Calculated properties

With r2SCAN meta-GGA, we obtain for NaCl-type scandium phosphide a cell volume per atom of 18.9 Å³/atom. When it is measured, the volume is 18.74 Å³/atom (diffraction). Calculations on W2MoS6 (P3m1) with r²SCAN+D3(BJ) (remark: without LO-TO splitting) yield a top zone-centre optical mode of 475 1/cm. With DFT (PBE), we obtain for Pt₄GeSi₃ (#6) (keeping the Ni₄GeSi₃ lattice) a DOS within ~0.2 eV of EF of 0.200 states/eV per atom. Calculations on Hf2Nb2N3 (R3m) with PET-OMat-S (machine-learned potential) yield a heat of formation of -1.10 eV per atom. Calculations on PtSb (#216) with WC (remark: doubtful: it includes the strain energy of another functional's geometry) yield a structural energy difference relative to the P63/mmc form of 361.3 meV/atom. With r2SCAN meta-GGA, we obtain for LaCu3Pt2 (P6/mmm) (+0.8% uniaxial strain along [1-100]) a DOS within ~0.2 eV of EF of 0.275 states/eV per atom, an E(ε) − E(0) of 0.415 meV/atom and a uniaxial stress σ (positive in tension) of 1.053 GPa. Calculations on ScAl₂N₃ (#186) with DFT (PBE) yield a directional harmonic mean hole mass ⟨1/mh*⟩⁻¹ of 2.091 m_e. Calculations on CrNbO₄ (chromium niobate) (#44) with DFT (PBE) yield a magnetization M of 0.50 μB/atom. Calculations on GaAlPSb (#25) with SevenNet-0 (machine-learned potential) yield a lowest optical phonon frequency at Γ (imaginary shown as negative) of 82.43 1/cm. With WC, we obtain for NbWMo₂ (#10) a DOS within ~0.2 eV of EF of 0.471 states/eV per atom and a Fermi-surface average of vF of 7.197 10⁵ m/s. With CHGNet 0.3.0 (machine-learned potential), we obtain for NiPO3 (R3m) (remark: doubtful: it relaxed to a cell whose proportions differ from the given one's by over 8%) a C11 of 60.78 GPa, a C12 of 61.09 GPa, a C13 of 24.96 GPa, a C33 of 42.41 GPa, a C44 of -17.40 GPa and a highest zone-center phonon frequency of the computed cell of 946.6 1/cm. With DFT (PBEsol), we obtain for RhCuAl2 (P4/mmm) (+2% biaxial strain in the (001) plane) a DOS within ~0.2 eV of EF of 0.354 states/eV per atom, a Fermi-surface average of vF of 6.175 10⁵ m/s, an E(ε) − E(0) of 5.798 meV/atom and an average in-plane normal stress (+ tensile, − compressive) of 3.373 GPa.